DFT results

Task: estimate the r²SCAN result for TiTa2B6 [P6/mmm, hexagonal].
Answer: formation energy -0.86 eV/atom

Q: What does r²SCAN give for Au2AgAl [I4/mmm, tetragonal]?
A: The formation energy is -0.19 eV/atom.

Task: estimate the r2SCAN+rVV10 result for Ba8Pt3Cu [R-3m, rhombohedral].
Answer: formation energy -0.48 eV/atom

Task: estimate the r2SCAN+U result for K2CeNb5O15 [P4/mbm, tetragonal].
Answer: formation energy -3.09 eV/atom

Task: estimate the r²SCAN result for LaPdAuAl2 [P4/nmm, tetragonal].
Answer: formation energy -0.83 eV/atom

Q: What does r2SCAN+rVV10 give for K2AcNpTe4 [P2/m, monoclinic]?
A: The formation energy is -1.59 eV/atom.

Task: estimate the r2SCAN+U result for Mg2FeAsO6 [R3].
Answer: formation energy -2.17 eV/atom

Task: estimate the r2SCAN+rVV10 result for Na(NO3)2(O2) [P-1, triclinic].
Answer: formation energy -0.49 eV/atom

Task: estimate the r²SCAN result for Y2NiSi3 [P6/mmm].
Answer: formation energy -0.90 eV/atom

Task: estimate the r2SCAN+rVV10 result for RbSnSe2S [P-1].
Answer: formation energy -0.81 eV/atom

Q: What does r²SCAN give for LaFe2Al9 [P6/mmm, hexagonal]?
A: The formation energy is -0.29 eV/atom.

Q: What does r²SCAN give for PtCu2Sn4 [R-3m]?
A: The formation energy is -0.14 eV/atom.

Q: What does r²SCAN give for BaMg5Ge2 [Immm, orthorhombic]?
A: The formation energy is -0.35 eV/atom.

Task: estimate the r²SCAN result for TlPaNpO6 [Imma, orthorhombic].
Answer: formation energy -2.93 eV/atom

Task: estimate the r2SCAN+rVV10 result for K2TiPo3 [C2/c, monoclinic].
Answer: formation energy -0.82 eV/atom

Task: estimate the r²SCAN result for PbYF7 [P21, monoclinic].
Answer: formation energy -3.15 eV/atom

Task: estimate the r²SCAN result for Yb2Co3Ga9 [Cmcm, orthorhombic].
Answer: formation energy -0.40 eV/atom

Task: estimate the r²SCAN result for CaRh2Cu4 [I4/mmm, tetragonal].
Answer: formation energy -0.11 eV/atom

Task: estimate the r2SCAN+rVV10 result for KTlSe [P21/m, monoclinic].
Answer: formation energy -0.88 eV/atom

Task: estimate the r²SCAN result for barium monosilicide [Pnma, orthorhombic].
Answer: formation energy -0.52 eV/atom
Experimentally, BaSi (Cmcm) has a formation enthalpy of -100 kJ/mol, or -0.519 eV per atom (give or take 0.03, by Knudsen effusion).

Task: estimate the r²SCAN result for Li3PtRh3O8 [R-3m, rhombohedral].
Answer: formation energy -1.25 eV/atom

Task: estimate the r²SCAN result for Cd2PtPuO6 [C2/m, monoclinic].
Answer: formation energy -1.68 eV/atom

Task: estimate the r2SCAN+rVV10 result for AlC3NH8Cl2 [P-1, triclinic].
Answer: formation energy -0.55 eV/atom

Q: What does r2SCAN+rVV10 give for MgGeSb2 [I-42d]?
A: The formation energy is -0.11 eV/atom.

Q: What does r²SCAN give for Sc2Co5SnSi2 [P4/mbm, tetragonal]?
A: The formation energy is -0.42 eV/atom.

Q: What does r2SCAN+U give for Rb4BaPu3O12 [R-3, rhombohedral]?
A: The formation energy is -2.58 eV/atom.

Task: estimate the r²SCAN result for TaNi14Al [P4/mmm].
Answer: formation energy -0.16 eV/atom

Q: What does r2SCAN+rVV10 give for Cs2HfI5Cl [I4mm, tetragonal]?
A: The formation energy is -1.61 eV/atom.

Task: estimate the r2SCAN+rVV10 result for BiHfS3 [Pnma, orthorhombic].
Answer: formation energy -1.09 eV/atom

Task: estimate the r²SCAN result for Sc4C2AsS [P-6m2, hexagonal].
Answer: formation energy -1.26 eV/atom

Task: estimate the r²SCAN result for Y5RhPd4 [P4/mmm, tetragonal].
Answer: formation energy -0.89 eV/atom

Q: What does r²SCAN give for Sr3Au4Ga4 [Immm, orthorhombic]?
A: The formation energy is -0.68 eV/atom.